- Li2CuHgSb2 in P3m1, 1 + 1 superlattice: PW91 calculated energy gap 0.00 eV
- TiSi2C3 in P63mc: DFT-HSE06 calculated energy gap 1.88 eV
- In$_2$AlPSb$_2$ in I$\bar{4}$m2, No. 119: r2SCAN+D3(BJ) calculated energy gap 0.68 eV
- SnSTe, sheet, two layers, parallel, Te over Te: r2SCAN+rVV10 calculated energy gap 0.00 eV
- BaPtAs in P63/mmc: DFT-r2SCAN calculated energy gap 0.00 eV
- LiAsSe$_2$ in Cm, No. 8: HSE06@PBE calculated energy gap 0.71 eV; vs lab value: LiAsSe2 (Cc): band gap 1.11 eV (powder)
- Zr2SSe3 in P3m1: GLLB-SC calculated energy gap 0.83 eV
- cadmium zinc selenide CdZnSe$_2$ in P$\bar{4}$m2, No. 115: GW (G₀W₀@PBE) calculated energy gap 1.37 eV; vs lab value: CdZnSe2 (alloy, F-43m): band gap 2.1 eV (experimental value quoted from Adachi's 2009 compilation)
- MoS2, sheet, two layers, parallel, S over a hollow: non-SCC DFTB+LJ (tight binding) calculated energy gap 1.96 eV
- zirconium sulfide ZrS$_2$, sheet, two layers, turned 180°, S over a deeper S: HSEsol calculated energy gap 1.77 eV
- tin sulfide SnS$_2$, sheet, two layers, parallel, S over Sn: rVV10 calculated energy gap 1.26 eV
- iridium oxide IrO$_2$, sheet, two layers, parallel, O over a deeper O: DFT-PBEsol calculated energy gap 0.00 eV
- Mg$_6$SSe$_5$ in Cm, No. 8: HSE06@PBE calculated energy gap 3.67 eV
- Pd2GeSi in Pmn21: r2SCAN+D3(BJ) calculated energy gap 0.00 eV
- AsSbSe$_2$Te, sheet, two layers, turned 180°, Se over Te: HSE06@PBE calculated energy gap 0.81 eV
- Pd$_3$CoS$_2$Te$_2$ in P3m1, No. 156: DFT-r2SCAN calculated energy gap 0.00 eV
- Cd$_3$ZnTeSSe$_2$ in Pm, No. 6, 3 + 3 superlattice: mBJ (remark: doubtful: the cells may differ in a second way, such as a distortion that only some of them made, so their differences needn't come from the stated change) calculated energy gap 1.71 eV
- Ru-Rh-Co-Ni compound RuRhCoNi in Pm, No. 6, 1 + 1 superlattice: SCAN calculated energy gap 0.00 eV
- In2SeS, sheet, two layers, turned 180°, Se over In: DFT-HSE06 calculated energy gap 2.03 eV
- Bi$_2$SeTe$_2$, sheet, two layers, turned 180°, Te over Te: LDA (VWN) calculated energy gap 0.52 eV
- HfSSe in P3m1, No. 156: DFT-r2SCAN calculated energy gap 0.86 eV
- TaNbCN in P3m1, No. 156, 2 + 2 superlattice: DFT-r2SCAN calculated energy gap 0.00 eV
- Ge$_2$SSe in Cm, No. 8: GW (G₀W₀@PBE) (remark: doubtful: the step to a band edge, which was taken from another method's bands, may not hold here) calculated energy gap 0.20 eV; vs lab value: Ge2SSe (alloy, Pnma): band gap 1.38 eV (polarised absorption and photoreflectance)
- NbS2, sheet, two layers, turned 180°, S over Nb: DFT-PBEsol calculated energy gap 0.00 eV